Simulation summary

PBE+U gives Li2Mn3SbO8 (P31c, no. 159) a highest spin moment of any atom of 3.890 Bohr magnetons.

Measurements on unstrained NiPS3 (monoclinic layered honeycomb, C2/m) find an ordered moment of 1.05 μB (for Ni, quoted from earlier experiment). rev-vdW-DF2 predicts that nickel thiophosphate (C2/m, no. 12) ([010], [001] shear strain component = +5.4%) has a highest spin moment of any atom of 1.035 Bohr magnetons, an energy relative to the unstrained structure of 2.072 meV per atom and a shear stress τ of 0.678 GPa.

hybrid DFT (HSE06) predicts that CrMnSe2 (P4/mmm, no. 123) has a highest spin moment of any atom of 4.541 Bohr magnetons.

PBE+U predicts that PrBi2O4I (P4/mmm, no. 123) (8 GPa) has a highest spin moment of any atom of 1.906 Bohr magnetons.

When FePb2TaO6 (alloy, R3m) is measured, the ordered moment is 3.08 μB (for Fe, 10 K, neutron powder diffraction). DFT (PBE) predicts that FePb2TaO6 (Fm-3m, no. 225) (remark: not the ground state) has a highest spin moment of any atom of 4.018 Bohr magnetons.

PBE+U gives K2Hf4Cr2O13 (C2/m, no. 12) a highest spin moment of any atom of 2.140 Bohr magnetons.

DFT (r2SCAN) gives RbMn3VO9 (P-6c2, no. 188) a highest spin moment of any atom of 2.840 Bohr magnetons.

DFT (PBE) predicts that TaCoNi8Al2 (P4/mmm) has a highest spin moment of any atom of 0.390 Bohr magnetons.

hybrid DFT (HSE06) predicts that TiHf2NbO8 (Cmm2, no. 35) has a highest spin moment of any atom of 0.738 Bohr magnetons.

DFT (LDA) predicts that PbMnCl6 (Pmma, no. 51) has a highest spin moment of any atom of 3.633 Bohr magnetons.

DFT (PBEsol) gives CrBO3 (R-3c) (spins alternating (0001) planes) a highest spin moment of any atom of 2.340 Bohr magnetons.

DFT (r2SCAN) predicts that cubic Cs2NaFeF6 has a highest spin moment of any atom of 4.232 Bohr magnetons.

DFT (PBE) predicts that CrAlO2Cl2 (Pmm2, no. 25) (+3% [010] uniaxial strain) has a highest spin moment of any atom of 2.418 Bohr magnetons.

DFT (PBE) gives Na3LiFe4S8 (P1, no. 1) a highest spin moment of any atom of 3.009 Bohr magnetons.

PBE+U predicts that CaCo2O4 (Pnma, no. 62) has a highest spin moment of any atom of 0.000 Bohr magnetons.

rev-vdW-DF2 gives H12CuSnN2O6 (P-1, no. 2) ((100) in-plane biaxial strain of +1.5%) a highest spin moment of any atom of 0.574 Bohr magnetons, an energy relative to the unstrained structure of 0.549 meV per atom and an average in-plane stress (tensile positive) of 1.235 GPa.